SnSi2 (space group I4/mmm), (110) surface, 7.1 Å film / DFT (PBEsol) / surface energy per unit area: 0.75 J m-2
Sc2Pd3Al3 (space group P-4m2, #115), neutral Al-on-Sc antisite defect (AlSc) (next to 4 Al and 8 Pd), 32-atom cell, from the pure elements / DFT (PBEsol) / defect formation energy: 0.25 eV
LaNi2P2 (space group I4/mmm, #139), neutral vacant La site (VLa), 25-atom cell / DFT (PBE) / D(E) averaged from about 0.4 eV below to about 0.4 eV above E_F: 0.577 states/eV per atom
MgZn2CdO4 (space group Pm) / DFT (PBEsol) / bulk modulus K: 114 GPa
Cs4HFI2 (space group Cmmm) / DFT (PBE) (remark: doubtful) / direction-averaged hole mass m_h (harmonic mean): 5.696 m₀
Al3As2Sb(100) (space group Imm2, #44), 10.3 Å film / DFT (PBEsol) / IP: 5.18 eV
hexagonal Pt2Si / DFT (PBEsol) / volume: 14.3 Å³ per atom [measured: Pt2Si (I4/mmm): volume 15.49 Å³/atom (diffraction)]
HfZr2VN4 (space group Cmmm, #65) / DFT (PBEsol) / enthalpy of formation: -1.66 eV per atom
Cd4SeS3 (space group P-43m) / DFT (PBEsol) / conduction-band effective mass: 0.09 m₀
Mg4ZnO5 (space group R-3m, #166), neutral vacant Zn site (VZn), 40-atom cell, from the pure elements / PBEsol+D3(BJ) (remark: doubtful: it includes the strain energy of another functional's geometry) / defect formation energy: 6.48 eV
AgBS2 (space group I-42d, #122) / DFT (PBE) / stiffness matrix element C13: 75.60 GPa / stiffness matrix element C33: 105.3 GPa / stiffness matrix element C44: 22.48 GPa / polycrystalline Poisson's ratio ν (Hill average): 0.366
Ti7CN6 (space group R-3m, #166) / SevenNet-l3i5 (machine-learned potential) / bulk modulus K: 288 GPa
hafnon (HfSiO4), (110) facet, 4.7 Å film / DFT (PBE) / calculated minimum direct energy gap: 3.949 eV
TiPt3, (111)-oriented slab, about 9 Å thick / vdW-DF-cx / E_vac − E_F: 5.31 eV
Sn4Ge3C (space group P-43m, #215) / SevenNet-l3i5 (machine-learned potential) / volume: 25.7 Å³ per atom
NbSe2, isolated sheet, under +2.4% of biaxial strain in its plane / DFT (PBEsol) / E_vac − E_F: 5.68 eV